Computed values

formula	space group	case	method	remark	result	observed
orthorhombic AgCNS	Pnnm, orthorhombic	-2% biaxial strain in the (001) plane	DFT (r2SCAN)	-	volume 20.1 Å³/atom	unstrained AgCNS (Pnnm): volume = 20.16 Å³/atom (diffraction)
ordered Mg$_{0.25}$Cd$_{0.75}$Se	P$\bar{4}$3m, cubic	-	r2SCAN+D3(BJ)-ATM	-	volume 27.8 Å³/atom	-
Na$_{2}$InSbIBr$_{5}$	P1, triclinic	-	MS2	-	calculated band gap 1.83 eV	-
ZrTiSi	I4/mmm, tetragonal	-1.2% biaxial strain in the (001) plane	hybrid DFT (HSE06)	-	density of states within about 0.2 eV of the Fermi level 0.720 states/eV per atom; energy relative to the unstrained cell 4.608 meV/atom; mean in-plane stress, positive in tension -3.559 GPa	-
La$_{2}$Pd$_{4}$PtAu$_{3}$Ag$_{2}$	Pm, monoclinic	-	DFT-PBEsol	-	volume 18.6 Å³/atom	-
SrIn$_{2}$O$_{4}$	P2$_{1}$/m, monoclinic	-	DFT (r2SCAN)	-	static dielectric constant 11.9	SrIn2O4 (Pnma): static permittivity = 12.3 (polycrystal, 96.5% dense, microwave dielectric measurement)
VFe$_{3}$	Pm$\bar{3}$m, cubic	+1% uniaxial strain along [111]	DFT-PBEsol	doubtful	magnetic moment 0.68 μB/atom	-
ordered Ti$_{0.5}$Zr$_{0.5}$NbSi	I4mm, tetragonal	-	DFT-PBEsol	without LO-TO splitting	highest zone-center phonon 394 cm-1	-